| Crystal | Symmetry | measured | Functional | Result |
|---|---|---|---|---|
| chromium(III) oxychloride | Pmmn | bulk modulus = 29 GPa (orthorhombic FeOCl-type layered ambient phase, single crystal, single-crystal x-ray diffraction in diamond anvil cell) | BEEF-vdW | bulk modulus 39 GPa |
| Eu₃In₂P₄ (europium indium phosphide) | Pnnm | band gap = 0.5 eV (approximate, from ln rho = Eg/2kT fit over 130-300 K, resistivity vs temperature) | BEEF-vdW | theoretical band gap 0.00 eV |